formula, space group, system, method, result, measured
In₃GaS₄, "Pm, #6", temperature: 300, r2SCAN+rVV10, c-axis lattice thermal conductivity at room temperature from the Boltzmann transport equation with r2SCAN 5.75 W/(m·K), -
PtSnTe, "Pca2₁, #29", temperature: 300, r2SCAN+rVV10, c-axis lattice thermal conductivity at room temperature from the Boltzmann transport equation with r2SCAN 11.07 W/(m·K), -
NbPO₂N₂, "I4₁md, #109", temperature: 300, DFT-r2SCAN, c-axis lattice thermal conductivity at room temperature from the Boltzmann transport equation with r2SCAN 23.29 W/(m·K), -
Cs₃YBiSb, "Pbcm, #57", temperature: 300, DFT-r2SCAN, c-axis lattice thermal conductivity at room temperature from the Boltzmann transport equation with r2SCAN 0.52 W/(m·K), -
WB₆O₁₂, "R3̄, #148", temperature: 300, DFT-r2SCAN, c-axis lattice thermal conductivity at room temperature from the Boltzmann transport equation with r2SCAN 3.02 W/(m·K), -
ZnAl₂GeN₄, "I4̄2m, #121", temperature: 300, DFT-r2SCAN, c-axis lattice thermal conductivity at room temperature from the Boltzmann transport equation with r2SCAN 75.83 W/(m·K); relative increase in r²SCAN κ_lat at room temperature on removing phonon-isotope scattering 9.4 %, -
GeNb₂Te₄, "P2₁/c, #14", temperature: 300, r2SCAN+rVV10, c-axis lattice thermal conductivity at room temperature from the Boltzmann transport equation with r2SCAN 2.40 W/(m·K), -
AgP₂, "P2₁/c, #14", temperature: 300, DFT-r2SCAN, c-axis lattice thermal conductivity at room temperature from the Boltzmann transport equation with r2SCAN 1.57 W/(m·K), "thermal conductivity 1.2 W/(m K) (polycrystal, 295 K, less the electrons' part, lattice part of the measured thermal conductivity)"
GaN, -, temperature: 300, DFT-r2SCAN, c-axis lattice thermal conductivity at room temperature from the Boltzmann transport equation with r2SCAN 232.55 W/(m·K), thermal conductivity 200 W/(m K) (along c)
CaCo₂O₄, "P2₁/m, #11", temperature: 300, r2SCAN+rVV10, c-axis lattice thermal conductivity at room temperature from the Boltzmann transport equation with r2SCAN 17.82 W/(m·K), -
Be₄WO₇, "F4̄3m, #216", temperature: 300, DFT-r2SCAN, c-axis lattice thermal conductivity at room temperature from the Boltzmann transport equation with r2SCAN 43.21 W/(m·K), -
Ge₂As₃P, "Pmm2, #25", temperature: 300, r2SCAN+rVV10, c-axis lattice thermal conductivity at room temperature from the Boltzmann transport equation with r2SCAN 3.13 W/(m·K), -
BiO₂, "C2/c, #15", "temperature: 300, grain: 50", r2SCAN+rVV10, c-axis lattice thermal conductivity at room temperature from the Boltzmann transport equation with r2SCAN 5.55 W/(m·K); fraction of lattice thermal conductivity κL retained in 50 nm grains at room temperature in r2SCAN with van der Waals interactions 62 %, -
MgGa₂N₂, "R3̄m, #166", temperature: 300, DFT-r2SCAN, c-axis lattice thermal conductivity at room temperature from the Boltzmann transport equation with r2SCAN 23.06 W/(m·K), -
Sc₂WN₄, "Fd3̄m, #227", temperature: 300, DFT-r2SCAN, c-axis lattice thermal conductivity at room temperature from the Boltzmann transport equation with r2SCAN 19.15 W/(m·K), -
KLa₂Ga₃Ge₅As₄O₂, "P2₁/m, #11", temperature: 300, DFT-r2SCAN, c-axis lattice thermal conductivity at room temperature from the Boltzmann transport equation with r2SCAN 2.16 W/(m·K), -
PtSnS₄, "R3̄m, #166", temperature: 300, r2SCAN+rVV10, c-axis lattice thermal conductivity at room temperature from the Boltzmann transport equation with r2SCAN 1.50 W/(m·K), -
BeSeO₄, "I4̄, #82", temperature: 300, r2SCAN+rVV10, c-axis lattice thermal conductivity at room temperature from the Boltzmann transport equation with r2SCAN 17.27 W/(m·K), -
ScIn₂Ga₃O₉, "P6₃cm, #185", temperature: 300, DFT-r2SCAN, c-axis lattice thermal conductivity at room temperature from the Boltzmann transport equation with r2SCAN 13.06 W/(m·K), -
AlGeP, "P3m1, #156", temperature: 300, DFT-r2SCAN, c-axis lattice thermal conductivity at room temperature from the Boltzmann transport equation with r2SCAN 29.94 W/(m·K); relative increase in r²SCAN κ_lat at room temperature on removing phonon-isotope scattering 8.0 %, -
YGeTaO6, P312, temperature: 300, DFT-r2SCAN, c-axis lattice thermal conductivity at room temperature from the Boltzmann transport equation with r2SCAN 5.87 W/(m·K), -
Cd₄SeS₃, "I4̄2m, #121", "temperature: 300, grain: 50", DFT-r2SCAN, c-axis lattice thermal conductivity at room temperature from the Boltzmann transport equation with r2SCAN 8.58 W/(m·K); ratio of polycrystalline to single-crystal lattice thermal conductivity for 50 nm grains at room temperature in r2SCAN 30 %, -
Mg₄ZnSeS₄, "R3m, #160", "temperature: 300, grain: 20", DFT-r2SCAN, c-axis lattice thermal conductivity at room temperature from the Boltzmann transport equation with r2SCAN 7.05 W/(m·K), -
MgGe₃Te₄, "Cm, #8", temperature: 300, r2SCAN+rVV10, c-axis lattice thermal conductivity at room temperature from the Boltzmann transport equation with r2SCAN 1.82 W/(m·K), -
MgZr(BO₃)₂, "R3̄, #148", temperature: 300, DFT-r2SCAN, c-axis lattice thermal conductivity at room temperature from the Boltzmann transport equation with r2SCAN 7.76 W/(m·K), -
HgGa₄P₄Se, "R3m, #160", -, DFT-r2SCAN, c-axis lattice thermal conductivity at room temperature from the Boltzmann transport equation with r2SCAN 1.32 W/(m·K), -
Al₃SiP₂ON₇, "Pm, #6", "temperature: 300, grain: 20", DFT-r2SCAN, c-axis lattice thermal conductivity at room temperature from the Boltzmann transport equation with r2SCAN 45.36 W/(m·K), -
NaGe3P3, Pmc21, temperature: 300, r2SCAN+rVV10, c-axis lattice thermal conductivity at room temperature from the Boltzmann transport equation with r2SCAN 1.93 W/(m·K), -
CaMg₂N₂, "P3̄m1, #164", "temperature: 300, grain: 20", DFT-r2SCAN, c-axis lattice thermal conductivity at room temperature from the Boltzmann transport equation with r2SCAN 13.26 W/(m·K), -
CsSnBi, "Pnma, #62", temperature: 300, DFT-r2SCAN, c-axis lattice thermal conductivity at room temperature from the Boltzmann transport equation with r2SCAN 0.13 W/(m·K), -
Cu2ZnSiTe4, I-4, temperature: 300, DFT-r2SCAN, c-axis lattice thermal conductivity at room temperature from the Boltzmann transport equation with r2SCAN 7.74 W/(m·K), -
RuSe₂, "Pa3̄, #205", temperature: 300, DFT-r2SCAN, c-axis lattice thermal conductivity at room temperature from the Boltzmann transport equation with r2SCAN 22.27 W/(m·K); relative increase in r²SCAN κ_lat at room temperature on removing phonon-isotope scattering 20.8 %, -